Compound  Symmetry  System  Theory  Remark  Computed bandgap [eV]  observed
ordered Ge$_{0.5}$Si$_{0.5}$C  I$\bar{4}$2d  (1 1 0) surface, slab thickness 9.5 Å, H-passivated  HSE06@PBE  -  3.09  -
chalcopyrite copper gallium disulfide  -  -  LDA  -  0.41  band gap 2.5 eV (77 K, direct, A transition, E parallel c, wavelength derivative reflectivity)
BaCuCoAs$_{2}$  I$\bar{4}$m2  (1 0 0) surface, 6.2 Å thick layer  PBE  -  0.00  -
Sc3AlN4  C2/m  (010) surface, 7.7 Å film  HSE03  -  1.45  -
Li2SnN2  P-3m1  (10-11) surface, 5.1 Å film  PW91  -  1.00  -
zeta-diiron nitride  -  (0 0 1) surface, 4.7 Å thick layer  PBEsol  -  0.00  -
Hf3W3Sb2  R32  -  TPSS  -  0.00  -
Sr3ZrHfSnO9  #38  -  HSE06@PBE  -  5.72  -
magnesia (MgO)  -  (0 0 1) surface, 4.2 Å thick layer  HSE06  -  4.68  bulk MgO (Fm-3m): band gap 7.8 eV (direct)
Pd2SnGe  Pmn21  -  LDA  -  0.00  -
iridium ditelluride (IrTe$_{2}$)  Pa$\bar{3}$  (0 0 1) surface, 13.1 Å thick layer  PBE  -  0.00  bulk IrTe2 (C2/m): band gap 0 eV (a metal, no gap)
BaSnF4 (barium tetrafluorostannate)  P4/nmm, #129  -  PBE0@PBE  -  5.20  -
BiSb$_{3}$Se$_{3}$Te$_{3}$  Cm  -  HSEsol  doubtful: the step to a band edge, which was taken from another method's bands, may not hold here  0.16  -
ordered NaTa$_{0.5}$Nb$_{0.5}$O$_{3}$  R3  -  HSE06@PBE  -  4.61  -
ordered GaSe$_{0.5}$S$_{0.5}$  P$\bar{3}$m1  -  PBE+D3  -  1.09  -
MgCd2Te3  Imm2  (010) surface, 6.9 Å film  PBE+D3  -  1.83  -